DFT results

Calculations on TlF (space group Pbcm) with r2SCAN+rVV10 yield a ΔE$_f$ of -1.9 eV atom⁻¹. In experiments on TlF (Pbcm), the formation enthalpy is -324.7 kJ/mol (298 K). With r²SCAN, we obtain for Rb$_2$Li$_3$InO$_4$ (space group Ibam, no. 72) a net magnetization of 0.0 Bohr magnetons per atom. Calculations on NbIO$_6$ (space group P2$_1$, no. 4) with r2SCAN+D4 yield a density of 5.29 g/cm3 and a formation energy with respect to competing phases of 73 meV/atom. With r²SCAN, we obtain for the (001)-oriented Si slab with an extra 1 O, 1 Si and 1 H in arrangement 53465f an energy change from the start of -0.62 eV. With r2SCAN+rVV10, we obtain for orthorhombic indium vanadate a net magnetization of 0.0 Bohr magnetons per atom. With r²SCAN, we obtain for the (010) surface of ThHf2Bi (space group Cmcm) a workfunction of 2.8 eV. Calculations on Y2CuO2I3 (space group P21/m) with r2SCAN+rVV10 yield a density of 5.48 g/cm3, a formation energy with respect to competing phases of 29 meV/atom and a cohesive energy of 5.16 eV atom⁻¹. With r²SCAN, we obtain for the (001) surface of ThTc2Si2 (space group I4/mmm) a γ$_{surf}$ of 1.5 J/m^2. Calculations on the Cs$_3$SrSnCl$_7$(001) surface (space group I4mm, no. 107) with r2SCAN+rVV10 yield a γ$_{surf}$ of 0.1 J/m^2. Calculations on the RaNiSi(100) surface (space group C2/m, no. 12) (nonmagnetic calculation) with r²SCAN yield a γ$_{surf}$ of 0.6 J/m^2. Calculations on EuF3 (space group Cmcm) with r2SCAN, with faces that a learned potential relaxed and DFT didn't yield a 5 nm particle formation energy from slabs optimized with a machine learning potential rather than DFT of -3.902 eV atom⁻¹. With VASP (PBEsol with hybrid band edges), we obtain for CuScO2, doped with 10^18 cm⁻³ Ca, grown at 600 °C with anion share 0 and copper share 1 and 10^−1 bar of hydrogen, annealed at 400 °C (remark: hydrogen from H2 or its compound with the anion, whichever gives it the lower chemical potential) a common logarithm of the number of holes per cubic centimeter of 17.31 and a dopant supersaturation of -0.0571 eV. With VASP (HSE06 single points, Freysoldt), we obtain for fourfold vacancy beside Mg in polar HfO2 at Δμ(O) = −2 eV a thermal trap depth of the first electron of 1.92 eV and a lattice relaxation energy for the first electron of 1.30 eV. With r²SCAN, we obtain for CuGa (space group P6/mmm, no. 191) a density of 7.36 g/cm3, a formation energy with respect to competing phases of 17 meV/atom, a cohesive energy of 3.45 eV atom⁻¹ and a total density of states (TDOS) at E$_F$ of 0.29 per eV per atom. Calculations on C49 titanium disilicide (space group Cmcm, no. 63) with GGA-PBE yield a theoretical band-gap energy of 0.0 eV. In experiments on TiSi2 (Cmcm), the band gap is 0 eV (C49, metallic, no gap). With GGA-PBEsol, we obtain for kotoite (magnesium orthoborate) a V/N of 9 A^3/atom. In the lab, it shows a volume of 9.29 Å³/atom (diffraction).